DFT results

PBEsol+SOC gives FeMn3Pt4 (space group P4/mmm) (remark: not the ground state) a N(E) within ~0.2 eV of E_F of 0.624 states/eV per atom, a maximum local spin moment of 3.769 μ_B and a largest absolute orbital contribution to an atom's magnetic moment of 0.073 μ_B.
DFT-LDA predicts that UGeSe (space group I4/mmm) (+0.5% uniaxial strain along [001]) has a N(E) within ~0.2 eV of E_F of 1.825 states/eV per atom, a spin polarization around the Fermi energy of 69.74 % and a maximum local spin moment of 1.569 μ_B. Experiment gives unstrained UGeSe (UGeTe type, I4/mmm) an ordered moment of 0.3 μB (for U).
HSE06 hybrid DFT predicts that Ru8Si (space group I4/mmm) (+2.4% uniaxial strain along [110]) has a N(E) within ~0.2 eV of E_F of 0.638 states/eV per atom, a strain energy per atom of 8.545 meV/atom and an applied uniaxial stress (σ > 0 for tension) of 8.593 GPa.
mBEEF gives AlNb6Sb (space group Pm-3) (on the lattice of Nb6AlGa) a N(E) within ~0.2 eV of E_F of 1.270 states/eV per atom.
MS2 gives TaNbWMo (space group F-43m) (+2.25% uniaxial strain along [001], other dimensions held) a N(E) within ~0.2 eV of E_F of 0.649 states/eV per atom, an avg. Fermi velocity v_F of 7.304 10⁵ m/s, a strain energy per atom of 9.350 meV/atom and an applied uniaxial stress (σ > 0 for tension) of 8.129 GPa.
r2SCAN meta-GGA gives Bi3Cd4Cs (space group P4/mmm) (+1.2% uniaxial strain along [110]) a N(E) within ~0.2 eV of E_F of 0.110 states/eV per atom, a strain energy per atom of 0.270 meV/atom and an applied uniaxial stress (σ > 0 for tension) of 0.249 GPa.
DFT (PBEsol) predicts that B2 AlPd (+0.8% biaxial strain in the (001) plane) has a N(E) within ~0.2 eV of E_F of 0.316 states/eV per atom and an avg. Fermi velocity v_F of 10.44 10⁵ m/s.
MS2 predicts that Ga2Ge2Te5 (space group P-3m1) has a N(E) within ~0.2 eV of E_F of 0.341 states/eV per atom.
HSE06 hybrid DFT gives Rh2TaV5 (space group P-4m2) (+1% biaxial strain in the (001) plane) (remark: doubtful: the average over energy may be far from the value at the Fermi level itself, and can even change the other way) a N(E) within ~0.2 eV of E_F of 0.304 states/eV per atom.
rVV10 gives C2GeSi2Sn (space group I-4m2) a N(E) within ~0.2 eV of E_F of 0.109 states/eV per atom.
MS0 predicts that S4Te2Zr3 (space group P3m1) (at 3 GPa) has a N(E) within ~0.2 eV of E_F of 0.239 states/eV per atom.
DFT (PBEsol) predicts that Ni5Rh3 (space group Cmmm) has a N(E) within ~0.2 eV of E_F of 1.897 states/eV per atom, a spin polarization around the Fermi energy of -9.64 % and a maximum local spin moment of 0.357 μ_B.
r²SCAN+SOC predicts that AlB2Fe2 MAB phase (+3.6% uniaxial strain along [100]) has a N(E) within ~0.2 eV of E_F of 0.162 states/eV per atom, a maximum local spin moment of 1.604 μ_B and a largest absolute orbital contribution to an atom's magnetic moment of 0.009 μ_B. Experimentally, unstrained AlB2Fe2 (orthorhombic AlB2Fe2 type, Cmmm) has an ordered moment of 1 μB (powder, for Fe, magnetometry).
DFT (PBEsol) gives Pt2GeSi2 (space group P63/mmc) (on the lattice of Pt2SnSi2) a N(E) within ~0.2 eV of E_F of 0.382 states/eV per atom.
r²SCAN+rVV10 predicts that Zr2TaTe6 (space group C2/m) has a N(E) within ~0.2 eV of E_F of 0.435 states/eV per atom.
r2SCAN meta-GGA gives Al2Fe6NP (space group C2/m) a N(E) within ~0.2 eV of E_F of 0.608 states/eV per atom, a spin polarization around the Fermi energy of -29.99 % and a maximum local spin moment of 2.601 μ_B.